Within r²SCAN, triclinic Ba2 F20 Mo1 Zr3 (P1, triclinic) (remark: the magnetic order is undecided) is found to have a maximum magnetic moment on an individual atom of 1.07 Bohr magnetons, a magnetisation μ$_{0M}$ of 0.06 T and a magnetic energy difference ΔE = E$_{other}$ − E$_{FM}$ (lowest-energy other order) of 0.0 meV per magnetic atom.
Within r²SCAN+U, HfV2O6 (Pbcn) is found to have a maximum magnetic moment on an individual atom of 0.78 Bohr magnetons, a magnetisation μ$_{0M}$ of 0.25 T and a magnetic energy difference ΔE = E$_{other}$ − E$_{FM}$ (lowest-energy other order) of 1 meV per magnetic atom.
Within rev-vdW-DF2, orthorhombic Ba4 In1 O1 (Cmcm, orthorhombic) (remark: the magnetic order is undecided) is found to have a maximum magnetic moment on an individual atom of 0.05 Bohr magnetons, a magnetisation μ$_{0M}$ of 0.06 T and a modulus of the electron spin polarization P(E$_F$) of 28 %.
Within r²SCAN+rVV10, monoclinic FeAsO4 (P21/c) is found to have a maximum magnetic moment on an individual atom of 3.79 Bohr magnetons, a magnetisation μ$_{0M}$ of 0.00 T and a magnetic energy difference ΔE = E$_{other}$ − E$_{FM}$ (lowest-energy other order) of -49 meV per magnetic atom. Experiment gives FeAsO4 (P21/c) an ordered moment of 4.01 μB (for Fe, 4.2 K, time-of-flight neutron powder diffraction).